Calculations on Ti₂SbN in No. 194 with r2SCAN yield an atomic volume of 14.5 Å^3/atom. Calculations on CuAc₂RbSeS₃ in No. 40 (nonmagnetic calculation) with r2SCAN yield an atomic volume of 30.1 Å^3/atom. Calculations on Sn₄Al₂O₇ in No. 164 with r2SCAN yield an atomic volume of 19.0 Å^3/atom. With optB86b-vdW, we obtain for ordered WSe₁.₅S₀.₅ in No. 187 an atomic volume of 20.8 Å^3/atom. Calculations on Ti2CN in I41/amd with r2SCAN yield an atomic volume of 9.8 Å^3/atom. With r2SCAN, we obtain for Al₂CaSe₄ in No. 125 an atomic volume of 25.3 Å^3/atom. Calculations on NiFeLuH₆ in No. 216 with r2SCAN yield an atomic volume of 7.3 Å^3/atom. Calculations on TlTiS2 in P-3m1 with r2SCAN yield an atomic volume of 21.2 Å^3/atom. Calculations on Na2Au8InAl7 in I222 with r2SCAN yield an atomic volume of 21.1 Å^3/atom. Calculations on KNa2BP2 in I4/mmm with r2SCAN+rVV10 yield an atomic volume of 25.3 Å^3/atom. With r2SCAN+rVV10, we obtain for MgLi₂Se₂ in No. 164 an atomic volume of 18.5 Å^3/atom. With PBEsol, we obtain for RuYSi in No. 62 an atomic volume of 17.4 Å^3/atom. Calculations on Ga₃PtLa in No. 107 with r2SCAN yield an atomic volume of 20.1 Å^3/atom. Calculations on RbCsAsP₂ in No. 69 with r2SCAN yield an atomic volume of 35.8 Å^3/atom. Experiment gives PbF2 (Fm-3m) a volume of 18.02 Å³/atom (diffraction). With PBEsol, we obtain for lead fluoride (PbF₂) in No. 186 an atomic volume of 16.9 Å^3/atom. Calculations on LaCaLiCl₆ in No. 143 with r2SCAN+rVV10 yield an atomic volume of 22.4 Å^3/atom. With r2SCAN, we obtain for PbSb in No. 221 an atomic volume of 29.4 Å^3/atom. Calculations on Mn₂CaP₂ in No. 164 with r2SCAN+rVV10 yield an atomic volume of 19.3 Å^3/atom. Calculations on Ti₅N₄S in No. 166 with PBEsol yield an atomic volume of 10.3 Å^3/atom. As measured, ReSi2 (I4/mmm) has a volume of 12.58 Å³/atom (diffraction). Calculations on rhenium disilicide (ReSi₂) in No. 139 with r2SCAN yield an atomic volume of 13.1 Å^3/atom. Calculations on SnBiTe in No. 164 with r2SCAN+rVV10 yield an atomic volume of 34.2 Å^3/atom. Calculations on Cs2SnICl5 in I4mm with r2SCAN+rVV10 yield an atomic volume of 33.0 Å^3/atom. Calculations on SnRh₂Li in No. 225 with r2SCAN yield an atomic volume of 14.5 Å^3/atom. Calculations on Al₃RbTe₅ in No. 8 with r2SCAN+rVV10 yield an atomic volume of 34.3 Å^3/atom. Calculations on Ga₂ZnPtLi₂ in No. 164 with r2SCAN yield an atomic volume of 13.9 Å^3/atom. With r2SCAN+rVV10, we obtain for Au₃Rb₂GeAs in No. 160 an atomic volume of 28.9 Å^3/atom. Calculations on K3GaBr4 in Pm-3m with r2SCAN+rVV10 yield an atomic volume of 33.6 Å^3/atom. With r2SCAN, we obtain for Hf2PoO6 in P-31m an atomic volume of 13.4 Å^3/atom. Calculations on Sn₄Mo₃Y₂ in No. 71 with r2SCAN yield an atomic volume of 22.9 Å^3/atom. Calculations on ZrZnInAl in P4/mmm with r2SCAN yield an atomic volume of 18.4 Å^3/atom. With r2SCAN, we obtain for Mg₅Na₄Se₅Cl₄ in No. 139 an atomic volume of 21.0 Å^3/atom. Calculations on NiW₂TiB₃ in No. 36 with r2SCAN+rVV10 yield an atomic volume of 10.2 Å^3/atom.